crystal & space group & system & observed & method & remark & volume per atom [Å³/atom] \\
\hline
Y2PCl3 & P4/mmm & +0.75% biaxial strain in the (100) plane & - & MACE-MPA-0 (machine-learned potential) & - & 28.1 \\
SnPbBa$_{2}$O$_{6}$ & P4/mmm, no. 123 & - & - & DFT (PBEsol) & - & 14.9 \\
Cu$_{3}$Mg$_{4}$O$_{7}$ & R$\bar{3}$m, no. 166 & - & - & DFT (PBE) & - & 9.6 \\
NbZrHf$_{2}$O$_{8}$ & Pmm2, no. 25 & +2.4% equibiaxial strain in (010) & - & DFT (PBE) & - & 11.5 \\
Sr4Co6SeO16 & Fmm2 & - & - & PBE+U & - & 17.2 \\
MnNbB$_{4}$ & Pmmm, no. 47 & - & - & DFT (PBEsol) & - & 8.4 \\
Fe$_{2}$Mo$_{2}$NbSc & Imm2, no. 44 & - & - & DFT (PBE) & - & 15.4 \\
In$_{3}$PAs$_{2}$ & P3m1, no. 156 & - & - & SevenNet-l3i5 (machine-learned potential) & - & 28.6 \\
Hf$_{2}$Se$_{3}$Te & P3m1, no. 156 & P3m1 site ordering, fraction of unlike pairs = 25% & - & PBE+D3(BJ) & - & 25.3 \\
FeRuBi$_{2}$O$_{6}$ & R3, no. 146 & -3% equibiaxial strain in (0001) & - & SevenNet-l3i5 (machine-learned potential) & - & 12.6 \\
Nb$_{2}$CrN$_{3}$ & I4/mmm, no. 139 & - & - & DFT (PBE) & not the ground state & 10.3 \\
Al$_{5}$B$_{2}$N$_{7}$ & R3m, no. 160 & - & - & DFT (PBEsol) & - & 9.2 \\
IrAgCuIn & Pmmm & -2.25% biaxial strain in the (001) plane & - & DFT (PBEsol) & - & 15.0 \\
Ge$_{3}$Si$_{2}$C$_{3}$ & P3m1, no. 156 & - & - & DFT (PBEsol) & - & 14.3 \\
V$_{5}$Sb$_{3}$P & P6$_{3}$/mcm, no. 193 & - & - & DFT (PBE) & - & 16.3 \\
Ni$_{2}$BaPAs & I4mm, no. 107 & +1% equibiaxial strain in (001) & - & PET-MAD-S 1.6 (machine-learned potential) & - & 19.3 \\
Ge$_{3}$Hf$_{3}$N$_{8}$ & P$\bar{6}$, no. 174 & - & - & SevenNet-0 (machine-learned potential) & - & 14.9 \\
K2FeCoSe4 & C2 & -1.2% biaxial strain in the (001) plane & - & MACE-MPA-0 (machine-learned potential) & - & 26.4 \\
TaCoSi$_{2}$ & Pnma, no. 62 & - & - & DFT (PBE) & - & 13.7 \\
Ti$_{2}$Cu$_{2}$Ag & R3m, no. 160 & - & - & PET-OMat-S (machine-learned potential) & - & 15.2 \\
Ti$_{2}$ZrPb$_{3}$O$_{9}$ & P4mm, no. 99 & -1% equibiaxial strain in (001) & - & SevenNet-l3i5 (machine-learned potential) & doubtful: it relaxed to a cell whose proportions differ from the given one's by over 8% & 14.6 \\
TiZrS$_{4}$ & P$\bar{4}$m2, no. 115 & - & - & DFT (PBE) & - & 19.7 \\
Al$_{3}$PSb$_{2}$ & I$\bar{4}$m2, no. 119 & - & - & PET-MAD-S 1.6 (machine-learned potential) & - & 26.3 \\
6H-SiC & P6$_{3}$mc, no. 186 & starting from P63mc structure 2 & volume 10.36 Å³/atom (6-layer polytype, diffraction) & GFN1-xTB (tight binding) & - & 11.3 \\